Computed values

Formula & Symmetry & System & experimental value & Functional & Remark & Result \\
\hline
SnSb7 & R-3 & - & - & PBE & - & ΔE$_f$ 0.11 eV per atom \\
MnHfO$_2$Br$_2$ & #25 & - & - & rev-vdW-DF2 & - & volume per atom 20.3 Å^3/atom \\
MgZrH$_6$ & #166 & - & - & r2SCAN & doubtful: it includes the strain energy of another functional's geometry & ΔE$_f$ -0.21 eV per atom \\
pre-perovskite lead(II) titanate & - & - & PbTiO3 (P4mm): formation enthalpy -1194 kJ/mol (298 K, Kubaschewski's thermochemical tables) & SCAN & doubtful: it includes the strain energy of another functional's geometry & ΔE$_f$ -2.57 eV per atom \\
SnSSe & #186 & - & - & PBE+D3(BJ) & - & D(E$_F$) 0.376 states/eV per atom \\
LaSi$_2$NbO$_8$ & #119 & +2.25% biaxial strain in the (001) plane & - & PBE & - & out-of-plane strain normal to (001) -1.137 % \\
Ta$_2$VC$_3$ & #164 & -1.6% uniaxial strain along [0001] & - & MACE-MPA-0 (machine-learned potential) & - & strain energy per atom 3.638 meV/atom; longitudinal stress in uniaxial tension (+) or compression (−) -6.905 GPa \\
Nb$_2$CoCuSn$_2$ & #156 & - & - & PBE & - & density of states within about 0.2 eV of the Fermi energy 0.812 states/eV per atom \\
LiPO$_2$H$_2$ & #12 & - & volume 12.86 Å³/atom (293 K, diffraction) & PBE+D4 & - & volume per atom 12.4 Å^3/atom \\
KYO$_2$ & #166 & - & - & PBEsol & doubtful: it includes the strain energy of another functional's geometry & ΔE$_f$ -3.03 eV per atom \\
Pb$_2$SiN$_2$Cl$_2$ & #12 & at 2 GPa & - & HSE06@PBE & - & calculated lowest direct band-gap energy E$_{dir}$ 3.118 eV \\
InBiOTe & P4/nmm & - & - & SevenNet-l3i5 (machine-learned potential) & - & lowest Γ-point phonon frequency excluding acoustic modes (imaginary reported as negative) -51.06 cm⁻¹ \\
WZ indium monophosphide & - & - & InP (cubic, F-43m): bulk modulus 71 GPa & PBE & - & K$_0$ 60 GPa \\
PtCo$_3$Si$_4$ & #38 & +1.5% biaxial strain in the (010) plane & - & PBEsol & - & volume per atom 11.9 Å^3/atom \\
AlGa$_2$N$_3$ & #9 & -1% uniaxial strain along [100] & - & PBEsol & - & longest center-to-vertex distance in the Ga coordination polyhedron 1.953 Å; mean transverse normal strain 0.253 % \\
MoSSe & #187 & -1.6% uniaxial strain along [1-100] & - & LDA & - & strain energy per atom 3.109 meV/atom; longitudinal stress in uniaxial tension (+) or compression (−) -3.449 GPa \\
SiSSe & #156 & on the lattice of GeSSe & - & MACE-MPA-0+D3(BJ) (machine-learned potential) & - & Voigt–Reuss–Hill shear modulus 18.80 GPa; E$_{VRH}$ 46.77 GPa; elastic constant C$_{11}$ 115.6 GPa; elastic constant C$_{12}$ 32.54 GPa; elastic constant C$_{13}$ 3.72 GPa; elastic constant C$_{33}$ 30.30 GPa \\
InBiSb$_2$ & #115 & - & - & PBE & - & volume per atom 41.5 Å^3/atom \\
W$_2$Mo$_2$SSe$_7$ & #156 & - & - & PBE+D3(BJ) & - & volume per atom 19.5 Å^3/atom \\
Y$_2$Sc$_2$AlInAs$_6$ & #10 & - & - & PBEsol & - & density of states within about 0.4 eV of the Fermi energy 0.245 states/eV per atom \\
Al3P2As & P3m1 & -1% uniaxial strain along [0001] & - & SevenNet-l3i5+D3(BJ) (machine-learned potential) & - & volume per atom 20.9 Å^3/atom \\
Y2Ni3PCl & R3m & +1% uniaxial strain along [0001] & - & PBE & - & mean transverse normal strain -0.374 % \\
InAsNi$_2$O$_6$ & #146 & on the lattice of InSbNi2O6 & - & HSEsol & - & net magnetization 0.00 μ_B/atom \\
Cu$_2$GaAlO$_4$ & #58 & -1.5% biaxial strain in the (001) plane & - & PBEsol & doubtful & hole effective mass m$_h$* harmonically averaged over directions 4.643 m_0 \\